{"compound": "wurtzite CdSe", "space_group": "P6₃mc, hexagonal", "method": "WC", "volume [Å³ per atom]": 28.1, "experimental value": "volume 28.05 Å³/atom (diffraction)"}
{"compound": "KLaHfTiO₆", "space_group": "F4̄3m, cubic", "method": "PBEsol", "volume [Å³ per atom]": 12.6}
{"compound": "hexagonal CrSi₂", "method": "r2SCAN", "volume [Å³ per atom]": 11.6, "experimental value": "volume 12.02 Å³/atom (diffraction)"}
{"compound": "LiH₂OCl", "space_group": "Cmcm, orthorhombic", "system": "(100) in-plane biaxial strain of -0.75%", "method": "PBE", "volume [Å³ per atom]": 11.4, "experimental value": "unstrained LiH2OCl (Cmcm): volume 11.26 Å³/atom (173 K, diffraction)"}
{"compound": "LiNiO6I", "space_group": "P312", "method": "PBE", "volume [Å³ per atom]": 11.5}
{"compound": "Co2PdSi6", "space_group": "Immm", "method": "LDA", "volume [Å³ per atom]": 13.3}
{"compound": "Cs₂LiInBr₆", "space_group": "Fm3̄m, cubic", "method": "PBE+D3", "volume [Å³ per atom]": 33.8}
{"compound": "hcp Ag", "space_group": "P6₃/mmc, hexagonal", "method": "PBE+D3", "volume [Å³ per atom]": 16.8, "experimental value": "volume 17.81 Å³/atom (diffraction)"}
{"compound": "Ga₄SbAs₃", "space_group": "P4̄3m, cubic", "method": "GFN1-xTB (tight binding)", "volume [Å³ per atom]": 25.3}
{"compound": "cubic perovskite CsCaBr3", "space_group": "Pm-3m", "method": "PBE", "volume [Å³ per atom]": 38.4}
{"compound": "Ba2Bi2O2Se3", "space_group": "C2/m", "system": "+1.5% uniaxial strain along [010]", "method": "PET-MAD-S 1.6 (machine-learned potential)", "volume [Å³ per atom]": 27.1, "experimental value": "unstrained Ba2Bi2O2Se3 (P21/c): volume 26.45 Å³/atom (295 K, diffraction)"}
{"compound": "LaTiO₂Te", "space_group": "P4/mmm, tetragonal", "method": "SevenNet-0 (machine-learned potential)", "volume [Å³ per atom]": 18.7}